crystal & symmetry & method & remark & result & experiment \\
\hline
Rb2PtC2 & P-3m1 & MACE-MPA-0 (machine-learned potential) & - & volume 25.9 Å³ per atom & volume 26.08 Å³/atom (diffraction) \\
ordered Hf$_{0.25}$Zr$_{0.75}$S$_2$ & P1 & GFN1-xTB (tight binding) & - & calculated band gap 0.80 eV & - \\
Ru3Pt & Pmm2 & DFT-PBEsol & - & volume 13.7 Å³ per atom & - \\
LaZn$_3$C$_2$ & P6/mmm & PET-OMat-S (machine-learned potential) & without LO-TO splitting & highest zone-center phonon 294 cm⁻¹ & - \\